DFT results

tetragonal NaIn2PSe2 (#119), (116) slab | r2SCAN+rVV10 | surface energy per unit area 0.6 J/m^2
monoclinic NaCaMgAlSi4O12 (#5) | r2SCAN+rVV10 | magnetization M 0.0 Bohr magnetons per atom
Sr3Ga3TaSi2O14 (P321) | DFT-HSE06 | theoretical direct band gap 5.90 eV
MgP2 (Pna21) | DD-r2SCANH | DD-r²SCANH direct–fundamental gap difference Eg,dir − Eg 0.26 eV
cubic K3BaNb4O12 (#229) | DFT-r2SCAN | formation enthalpy -2.9 eV/atom
triclinic Zr3W(P2O7)4 (#1) | DFT-HSE06 | theoretical direct band gap 1.93 eV
orthorhombic TiCo2B4 (#71), (112) slab | DFT-r2SCAN (remark: on (112), O next to Ti, H to B and Ti) | r2SCAN activation energy for dissociation of adsorbed H2O 0.71 eV | final-state energy for H2O dissociation onto adjacent sites (r2SCAN) -1.06 eV | r2SCAN transition-state energy for H2O dissociation -0.174 eV
n = 2 Ruddlesden–Popper Sr3Ti2O7, Y atom occupying a Ti lattice site | the study of a defect (r2SCAN, against HSE06's band edges, with one trapped carrier's self-interaction removed) | mid-gap defect formation energy in the most favourable chemical-potential limit 1.55 eV
hexagonal MgNbN2 (#194) | DFT-r2SCAN | max. atomic moment 0.30 μB | saturation magnetic polarisation Js 0.00 T | spin polarization ratio at the Fermi energy (absolute value) 0.00 % | min(E_non-FM) − EFM -5 meV per magnetic atom
triclinic Ga3Mo(NO2)4(NO3)16 (#1), (012) slab | r2SCAN+rVV10 (remark: perhaps lowered by a distortion) | surface energy per unit area 0.2 J/m^2
Mo2GaC MAX phase, B at an interstitial site | DFT-r2SCAN | binding energy of an extra boron atom to the host lattice -1.21 eV | ΔV on adding one B atom 8.6 Å³ | total magnetic moment of the cell with one extra B atom relative to the pristine cell 0.00 μB
cubic Ni2MnGa (#225) | r2SCAN+rVV10 | formation enthalpy -0.4 eV/atom [expt.: formation enthalpy = -119 kJ/mol (give or take 0.04, by high-temperature direct reaction calorimetry)]
trigonal Er2CI2 (#164) | DFT-HSE06 | formation enthalpy -1.2 eV/atom
tetragonal Zr3Ga2 (#127) | DFT-r2SCAN | theoretical density 6.86 g/cc | decomposition energy ΔEd (compound minus competing phases) -10 meV atom⁻¹ | energy of cohesion 5.16 eV/atom | N(EF) 0.66 per eV per atom
calcium metasilicate-walstromite | r2SCAN+rVV10 | electron effective mass for density of states calculations 0.50 m0 | hole density-of-states effective mass 7.67 m0 | smallest vertical gap to the next band up among states near the conduction band edge 1.12 eV | effective electron mass mn* in the direction of lowest mass 0.47 m0 | largest principal value of the conduction-band effective mass tensor 0.55 m0 | magnitude of the exchange splitting of the conduction band edge 0.00 eV
trigonal Ti6Sn2N (#164), no spin | DFT-r2SCAN | theoretical density 6.17 g/cc | energy of cohesion 5.14 eV/atom | N(EF) 0.777 per eV per atom
monoclinic La6As5Se (#12), temperature: 1800 | PET-MAD, by classical dynamics | mean CLTE, 300 K to 1800 K (MD, universal potential) 12.1 10⁻⁶/K
orthorhombic KAuS (#63) | DFT-HSE06 | theoretical band gap Eg 3.0 eV
cubic Ru2BeGe (#225) | DFT-r2SCAN | magnetization M 0.0 Bohr magnetons per atom
monoclinic MgCd16Zn7Se16S8 (#6) | HSEsol | theoretical band gap Eg 2.0 eV
tetragonal NdCu2Ga2 (#139) | DFT-r2SCAN | theoretical density 7.72 g/cc | decomposition energy ΔEd (compound minus competing phases) 42 meV atom⁻¹ | N(EF) 0.48 per eV per atom
rucklidgeite (PbBi2Te4) (#166) | r2SCAN+rVV10 | V/N 35 Å³ per atom
tetragonal Zr4TaGe4 (#76) | DFT-r2SCAN | shear modulus G 91 GPa | Young's modulus E 225 GPa
tetragonal La2PdGa12 (#125) | DFT-r2SCAN | formation enthalpy -0.5 eV/atom